Crystal	Symmetry	System	measured	Method	Remark	Result
Ag<sub>3</sub>AuS<sub>2</sub> (010)	Ibam	12.7 Å film	-	r²SCAN+D3(BJ)-ATM	-	ionization energy 5.09 eV
LaTaO4	I41/a	(101) surface, 14.6 Å film	-	r2SCAN meta-GGA	-	electron affinity 0.76 eV
MnAgAl2	P4/mmm	(110) surface, 3.9 Å film	-	DFT-LDA	-	net moment 0.79 μB/atom
MnBiS<sub>2</sub>Cl	Pnma	-	volume = 22.68 Å³/atom (diffraction)	r2SCAN meta-GGA	not the ground state	volume 22.7 Å³/atom
PdCuAl2	Fm-3m	Co substituting for Pd, 1 in 8	-	DFT (PBEsol)	-	substitution energy 0.66 eV
MgSc<sub>4</sub>Ag<sub>5</sub> (110)	P4/mmm	9.4 Å film	-	HSEsol	-	density of states within about 0.2 eV of the Fermi level 0.665 states/eV per atom
Co<sub>5</sub>PdNi<sub>6</sub> (010)	Cmmm	15.7 Å film	-	EAM (force field)	-	surface energy 1.98 J/m2
TlGeI<sub>3</sub>	Pnma	Pb-on-Tl substitution, 1 in 8	-	DFT (PBEsol)	-	substitution energy 1.29 eV
Au<sub>2</sub>InSn<sub>3</sub>	P-6m2	neutral In-on-Au antisite defect (next to 1 Au, 1 In and 6 Sn), 36-atom cell, from the pure elements	-	DFT (PBEsol)	doubtful	defect formation energy 0.52 eV
V<sub>2</sub>CS	R-3m	neutral vanadium monovacancy, 28-atom cell	-	rMS-RPBEl	-	density of states within about 0.4 eV of the Fermi level 0.571 states/eV per atom
Ge3SSeTe	P1	neutral S vacancy (site 1 of 2), 36-atom cell, from the pure elements	-	DFT (PBEsol)	-	defect formation energy 2.17 eV
MgGeAs2	I-42d	Pd substituting for Ge, 1 in 8	-	r2SCAN meta-GGA	-	lattice constant a 5.984 Å; lattice constant c 11.00 Å; mean distance from the doped site to its 4 nearest neighbours 2.424 Å; change in volume per atom -0.215 %